Simulation summary

Calculations on B20 cobalt monosilicide in P213 with LDA yield a volume of 10.4 Å³ per atom.
With GGA-PBE, we obtain for YPb2NbO6 in P4/mmm a calculated band gap of 1.15 eV.
With GGA-PBEsol, we obtain for Zn6S5Se in P-4m2 a calculated band gap of 1.84 eV.
Calculations on CaAgIn10 in P6/mmm with PET-OMAD-S (machine-learned potential) (remark: without LO-TO splitting) yield a top optical phonon of 201 cm⁻¹.
Calculations on K6ZnSe4 in P63mc (at a pressure of 1.5 GPa) with GGA-PBE yield a volume of 31.2 Å³ per atom.
Calculations on CdI2-type MgBr2 in P-3m1 (-1% biaxial strain in the (0001) plane) with HSE06@PBE yield a calculated band gap of 5.70 eV. In the lab, unstrained MgBr2 (P-3m1) shows a band gap of 8.2 eV.
With r²SCAN, we obtain for Sc3InN4 in C2/m ((001) in-plane biaxial strain of +2.25%) a hole mass (harmonic mean over directions) of 0.601 m_e.
With GGA-PBEsol, we obtain for PdAu in Pm-3m (cell parameters taken from PdCu) an elastic constant C44 of 238.6 GPa and a Poisson's ratio (Hill average) of 0.414.
With SevenNet-l3i5+D3(BJ) (machine-learned potential), we obtain for TiSiO4 (titanium orthosilicate) in Cmmm a lowest optical phonon at the zone centre (negative if imaginary) of 169.8 cm⁻¹.
With LDA+U, we obtain for LiFePO4 (lithium iron phosphate) in I-4 (remark: doubtful: it includes the strain energy of another functional's geometry) an energy relative to the Pnma structure of 91.58 meV/atom.
Calculations on LaIrSi3 in I4mm ((110) in-plane biaxial strain of -1.5%) with AM05 yield a volume of 17.4 Å³ per atom. When unstrained LaIrSi3 (I4mm) is measured, the volume is 18.04 Å³/atom (diffraction).
With GGA-PBEsol, we obtain for NbV2In in Ama2 (-0.75% biaxial strain in the (001) plane) a density of states within about 0.2 eV of the Fermi level of 1.236 states/eV per atom.
Calculations on MnZn3 in R-3m with GGA-PBE (remark: not the ground state) yield an energy of formation of 0.09 eV per atom.
Calculations on Cr6Cu2CN in Fm-3m ((111) in-plane biaxial strain of +3.6%) with GGA-PBEsol yield a lattice constant a of 7.604 Å, a density of 7.051 g/cm³, a mean distance to the nearest neighbour of 2.039 Å, a shortest distance from Cr to its first shell of neighbours of 1.891 Å, a longest distance from Cr to its first shell of neighbours of 1.911 Å and a strain normal to the (111) plane of -3.852 %.
Calculations on TaNbN2 in P4/mmm with LDA (remark: doubtful) yield a density of states within about 0.2 eV of the Fermi level of 0.458 states/eV per atom and a mean Fermi velocity of 8.028 10⁵ m/s.
Calculations on B2 CaCd in Pm-3m with GGA-PBE yield a density of 4.452 g/cm³, a mean distance to the nearest neighbour of 3.331 Å, a lattice constant a of 3.846 Å and a mean distance from the Cd site to its 8 nearest neighbours of 3.331 Å. In the lab, it shows a = 3.83 Å (bcc).
Calculations on PbSrSn2O6 in P4/mmm with GGA-PBEsol yield a mean electron mass of 0.23 electron masses.
With GGA-PBEsol, we obtain for a nanosheet of Zr2Se3S (strained -3% along both in-plane axes) a work function of 5.34 eV.
Calculations on Pb2CaTa3O9 in P4/mmm ((001) in-plane biaxial strain of +1%) with GGA-PBEsol yield a lattice constant a of 4.063 Å, a lattice constant c of 12.01 Å, a density of 9.557 g/cm³, a mean distance to the nearest neighbour of 2.169 Å, a shortest distance from O to its first shell of neighbours of 1.964 Å and a longest distance from O to its first shell of neighbours of 2.034 Å.
Calculations on Ga5AlN6 in R3 with GGA-PBEsol yield a lattice constant a of 5.488 Å, a lattice constant c of 15.47 Å, a density of 5.674 g/cm³ and a mean distance to the nearest neighbour of 1.923 Å.
Calculations on V2HfMoO8 in Cmmm with GGA-PBE yield an energy of formation of -2.49 eV per atom.
Calculations on Ba2ScTaO6 in Pmm2 with GGA-PBE yield a lattice constant a of 4.130 Å, a lattice constant b of 8.393 Å, a lattice constant c of 4.154 Å, a density of 6.880 g/cm³ and a mean distance to the nearest neighbour of 2.176 Å.
With LAK, we obtain for CuGeAl2S5 in P3m1 (remark: doubtful: it includes the strain energy of another functional's geometry) an energy of formation of -0.66 eV per atom.
Calculations on CuAlCl4 in P2/m (-2.4% uniaxial strain along [100]) with PBE+D3(BJ) yield a lattice constant a of 5.613 Å, a lattice constant b of 3.467 Å, a lattice constant c of 6.241 Å, a density of 3.178 g/cm³, a mean distance to the nearest neighbour of 2.347 Å and a shortest distance from Cu to its first shell of neighbours of 2.462 Å.